Calculated properties

Task: estimate the DFT-LDA result for L21 MnCo2Al (under biaxial strain of +0.8% in the (001) plane).
Answer: density of states within about 0.2 eV of the Fermi level 0.572 states/eV per atom, mean Fermi velocity 1.540 10⁵ m/s, spin polarisation near the Fermi level 82.58 % and largest spin moment on one atom 2.505 μB

Task: estimate the r2SCAN meta-GGA result for Li2BaSiS4 [I-42m, tetragonal].
Answer: formation energy -1.6 eV per atom

Q: What does r2SCAN+rVV10+SOC give for LaRu2Si2N [I4/mmm, tetragonal]?
A: The volume is 16 Å³ per atom.

Q: What does DFT-LDA give for ZrSSe [Pmn21] (on the lattice of TiSSe)?
A: The computed band gap is 0.0 eV.
Experimentally, ZrSSe (P-3m1) has a band gap of 1.46 eV (single crystal, n-type, approximate).

Task: estimate the DFT (PBEsol) result for SrAgRhH6 [F-43m, cubic].
Answer: computed band gap 2.3 eV

Q: What does DFT-LDA give for Na2In2SiGe3O12 [P1, triclinic] (remark: doubtful: it includes the strain energy of another functional's geometry)?
A: The formation energy is -2.2 eV per atom.

Q: What does HSE06 hybrid DFT give for γ-MoC (under biaxial strain of +1% in the (0001) plane)?
A: The volume is 10 Å³ per atom.

Task: estimate the HSE06 hybrid DFT result for Ti5Ir4Al [P4/mmm, tetragonal].
Answer: density of states within about 0.2 eV of the Fermi level 0.670 states/eV per atom

Q: What does WC give for CuAuIn4 [P4/mmm]?
A: The volume is 22 Å³ per atom.

Q: What does PET-OMat-S (machine-learned potential) give for Sc4InAlN6 [C2/m]?
A: The volume is 11 Å³ per atom.

Task: estimate the r2SCAN meta-GGA result for InGaAlN3 [P3m1, trigonal].
Answer: lattice constant a 3.263 Å, lattice constant c 8.082 Å, density 5.649 g/cm³, mean distance to the nearest neighbour 1.941 Å, shortest distance from In to its first shell of neighbours 2.086 Å and longest distance from In to its first shell of neighbours 2.186 Å

Q: What does mTASK give for InS [R-3m]?
A: The computed smallest direct gap is 2.167 eV.
Experimentally, InS (Pnnm) has a smallest direct gap of 2.45 eV (single crystal, 290 K, electroreflectance).

Q: What does WC give for ordered Mg0.5Zn0.5Se [P-4m2, tetragonal]?
A: The computed band gap is 1.7 eV.

Q: What does SevenNet-l3i5 (machine-learned potential) give for ScAgCuGa [F-43m, cubic]?
A: The formation energy is -0.3 eV per atom.

Q: What does r2SCAN+D3(BJ) give for PdPbS4 [C2/m, monoclinic]?
A: The formation energy is -0.3 eV per atom.

Task: estimate the HSE06 hybrid DFT result for TiGeSi [C2/m].
Answer: computed band gap 0.0 eV

Task: estimate the DFT (PBEsol) result for pyrite-type SnN2.
Answer: shear modulus (Hill average) 144.9 GPa, Young's modulus (Hill average) 348.4 GPa, elastic constant C11 383.1 GPa, elastic constant C12 101.2 GPa and elastic constant C44 147.5 GPa

Task: estimate the r2SCAN meta-GGA result for ordered AlP0.75As0.25 [P3m1, trigonal].
Answer: formation energy -0.7 eV per atom

Q: What does r2SCAN meta-GGA give for MgGeN2 [R-3m, rhombohedral]?
A: The density is 5.518 g/cm³, the mean distance to the nearest neighbour is 2.075 Å and the mean distance from Ge to its 2 nearest neighbours is 2.037 Å.
Experimentally, MgGeN2 (Pna21) has a density of 4.41 g/cm³ (X-ray density, X-ray powder diffraction).

Q: What does HSE12s+SOC give for PtPb2 [Fm-3m, cubic]?
A: The lowest optical phonon at the zone centre (negative if imaginary) is 96.37 cm⁻¹.

Q: What does DD-RSH-CAM give for Be2Mg2SeTe3 [P-4m2, tetragonal] (cell parameters taken from Be2Mg2STe3)?
A: The computed smallest direct gap is 3.129 eV.

Task: estimate the DFT (PBEsol) result for PdSe2 [Pa-3].
Answer: lowest optical phonon at the zone centre (negative if imaginary) 63.07 cm⁻¹

Q: What does PBEsol+SOC give for Ru2Cu [P-6m2] (on the lattice of Ru2Rh)?
A: The density of states within about 0.2 eV of the Fermi level is 0.861 states/eV per atom, the largest spin moment on one atom is 0.464 μB and the largest orbital moment on one atom, in size is 0.015 μB.

Q: What does r2SCAN meta-GGA give for CsAlS2 [C2/c, monoclinic] (+2.4% uniaxial strain parallel to [010])?
A: The static dielectric constant is 7.

Task: estimate the DFT-LDA result for Rb2TlKH4 [Cmmm, orthorhombic].
Answer: hole mass (harmonic mean over directions) 0.870 m_e

Task: estimate the r2SCAN meta-GGA result for Rb2K2Au4Se3S [Imm2].
Answer: mean electronic relative permittivity 4.420 and long-wavelength refractive index (mean over directions) 2.103

Q: What does r2SCAN meta-GGA give for Ir5Si [Cmmm, orthorhombic]?
A: The volume is 14 Å³ per atom.

Q: What does r2SCAN meta-GGA give for CeNiO3 [R-3c, rhombohedral] (remark: doubtful)?
A: The elastic constant C44 is 70.43 GPa, the highest zone-centre vibration of the computed cell is 567.3 cm⁻¹, the Poisson's ratio (Hill average) is 0.359, the longitudinal speed of sound in a polycrystal is 5.592 km/s, the transverse speed of sound in a polycrystal is 2.620 km/s and the elastic Debye temperature is 390.7 K.

Task: estimate the HSE12 result for In5As3S3 [Pmm2, orthorhombic].
Answer: electron effective mass 0.12 electron masses

Q: What does DFT (PBEsol) give for Mg2CdZnO4 [R3m, rhombohedral]?
A: The lowest optical phonon at the zone centre (negative if imaginary) is 95.87 cm⁻¹.

Task: estimate the AM05 result for NaAuPbSe2 [P2/c, monoclinic].
Answer: electron effective mass 0.31 electron masses

Q: What does r2SCAN meta-GGA give for Zn3Ga3SbAs2S3 [Cm]?
A: The hole mass (harmonic mean over directions) is 0.182 m_e, the highest zone-centre vibration of the computed cell is 311.5 cm⁻¹ and the energy of mixing from ZnGaAsS and ZnGaSbS in the R3m structure is 3.389 meV/atom.